First-principles data

With DFT (r2SCAN), we obtain for the (010) surface of Fe3Pt [Immm] a surface formation energy of 2.07 J m-2.

Calculations on Ti2RuO6 [P42/mnm] with r2SCAN+U yield a computed electronic band gap of 1.82 eV.

With DFT (r2SCAN), we obtain for Ga2Pd2O7 [C2/m, no. 12] a volume per atom of 11.6 Å^3/atom.

With r2SCAN with the gap of HSE06, with independent particles, we obtain for TiHfPbBaS6 [P2_1/m, no. 11] a thin-film extinction coefficient (k) at λ = 248 nm of 1.74 and a n (film, λ = 248 nm) of 2.80.

With r2SCAN+rVV10, we obtain for NdPrTe2 [P4/mmm, no. 123] (remark: 4f levels left out) a computed electronic band gap of 0.00 eV.

With DFT (r2SCAN), we obtain for the (0 0 1) facet of Al4PtSrGe2 [P4/mmm, no. 123] a surface formation energy of 0.53 J m-2.

Calculations on Al2Mg2Ac [I4/mmm, no. 139] (spin-orbit: if heavy) with the bands' velocities (r2SCAN, with PBEsol's spin-orbit correction) yield a plasma energy ħω_p calculated with r2SCAN, including any SOC shift of 3.88 eV.

With strained cells' levels (r2SCAN, without spin-orbit coupling), we obtain for In3AsSe3 [Cm, no. 8] a hole deformation potential of 1.7 eV.

Calculations on Sb2O3F3 [Amm2] with r2SCAN+rVV10 yield a compression modulus of 76 GPa.

Calculations on TaCrO4 [P2/m, no. 10] with r2SCAN+U yield a highest magnetic moment on any atom of 2.47 μB, a magnetisation μ0M of 0.00 T and an energy gain of the FM state over the most stable alternative spin configuration of -2 meV per magnetic atom.

Calculations on the (001) surface of Ta4PtP [P4/mcc] with DFT (r2SCAN) yield a surface formation energy of 2.41 J m-2.

Calculations on MgPb3Se2S2 [I4/mmm, no. 139] with r2SCAN+rVV10 yield a crystal density of 7.00 g/cc and an E_coh of 3.65 eV per atom.

Calculations on NaAlTe3 [Pnma] (temperature: 600, bands: hse06, carriers: electrons, doping: 19) with phonons at Γ and the response to a field (r2SCAN+rVV10) yield a static dielectric constant used in AMSET of 8.3 and an effective polar optical phonon energy of 25 meV.

Calculations on PtY [Cmcm, no. 63] with DFT (r2SCAN) yield a crystal density of 10.65 g/cc, an E_compound − E_competing phases of 10 meV atom⁻¹, an E_coh of 6.24 eV per atom and a Fermi-level density of states of 0.68 per eV per atom.

With r2SCAN+rVV10, we obtain for the (0 0 1) facet of Mg3H4O [Cmcm, no. 63] a surface formation energy of 0.67 J m-2.

With hybrid DFT (HSE06), we obtain for CuCrS2 [P63mc] a computed minimum direct energy gap of 2.03 eV. When CuCrS2 (R3m) is measured, the smallest direct gap is 1.21 eV (nanostructure, UV-vis-NIR absorption).

With DFT-PBEsol, we obtain for RhSm2Ca5 [R-3m, no. 166] a formation energy from the elements of -0.15 eV per atom.

Calculations on the (01-18) surface of MnNi4Al2Si [R-3m] with DFT (r2SCAN) yield a WF of 4.72 eV.

With DFT (r2SCAN), we obtain for SiC [R-3, no. 148] a formation energy from the elements of 0.12 eV per atom. As measured, SiC (phase not stated) has a formation enthalpy of -65.3 kJ/mol (298 K).

With DFT-PBEsol, we obtain for CuLaSi3 [I4mm, no. 107] a volume per atom of 17.2 Å^3/atom.

With r2SCAN+rVV10, we obtain for Hg2Ti [P6/mmm, no. 191] a volume per atom of 19.8 Å^3/atom.

Calculations on CaMnAl2O6 [C2/m] (temperature: 300) with Boltzmann equation in PET-MAD, on a structure that the potential relaxed and DFT didn't yield an isotropic average of the lattice thermal conductivity κl at 300 K from MLP-based BTE calculations of 9.28 W/mK, a highest principal lattice thermal conductivity at 300 K from the Peierls–Boltzmann equation with a machine-learned force field of 11.20 W/mK, a lattice thermal conductivity along the least conductive direction at 300 K (BTE, machine-learned potential) of 5.87 W/mK, a κL,max/κL,min at 300 K (MLIP, BTE) of 1.91, a κL,avg (300 K, isotopically pure, BTE, MLIP) of 9.33 W/mK and an avg. phonon linewidth/frequency (300 K, BTE, ML potential) of 1.89 %.

Calculations on Cu5Li2S5 [P6_3/mmc, no. 194] with DFT (r2SCAN) yield a smallest principal value of ħω_p of 1.25 eV, a middle principal plasma frequency normalised by the highest of 1, an α_sol (flat surface) of 53 %, a visible light transmittance of a film 10 nm thick of 83 %, a quasi-static Q_LSPR (−ε1/ε2) at 633 nm of 0.00 and a power reflection coefficient at 633 nm of 33 %.

With Meep, on r2SCAN, we obtain for W3Ta2Si10 [I4/mmm, no. 139] (gap: HSE06, wavelength: 365, period: 100, width: 28, height: 150) a wire grid polarizer contrast ratio at 365 nm of 66.1 dB and a TM transmittance of the wire-grid polarizer at 365 nm of 62 %.

With r2SCAN+U, we obtain for PtFeKO4 [Pmmn, no. 59] a crystal density of 5.78 g/cc and an E_compound − E_competing phases of -16 meV atom⁻¹.

With DFT (r2SCAN), we obtain for Re2PrSiC [Cmcm, no. 63] a crystal density of 11.38 g/cc, an E_compound − E_competing phases of -30 meV atom⁻¹ and a Fermi-level density of states of 0.47 per eV per atom.

Calculations on CuB6AsSe [Pmna, no. 53] with DFT (r2SCAN) yield a net spin moment of 0.00 μB per atom.

Calculations on TiNiLa2O6 [P2_1/m, no. 11] with r2SCAN+U, with HSE06's ε∞ yield a highest phonon frequency at Γ with the non-analytical term correction of 722 cm-1.

With r2SCAN's bands fitted to HSE06's (with spin-orbit coupling), we obtain for SnGe2Te3 [P3m1, no. 156] (temperature: 900, bands: hse06, carriers: electrons, doping: 19) an electronic band gap used (HSE06 hybrid functional, spin-orbit effects included) of 0.45 eV.

Calculations on YTc2Si [Cmcm] (spin-orbit: if heavy) with anisotropic Eliashberg theory in r2SCAN yield an anisotropic Migdal–Eliashberg critical temperature Tc (r²SCAN, SOC-corrected where applicable) of 0.4 K.

Calculations on TcReB4 [Pmm2, no. 25] with DFT (r2SCAN) yield a net spin moment of 0.00 μB per atom.

With hybrid DFT (HSE06), we obtain for ordered Ga0.75Al1.25O3 [R-3, no. 148] (spin polarisation off) a computed minimum direct energy gap of 6.07 eV and a crystal density of 5.00 g/cc.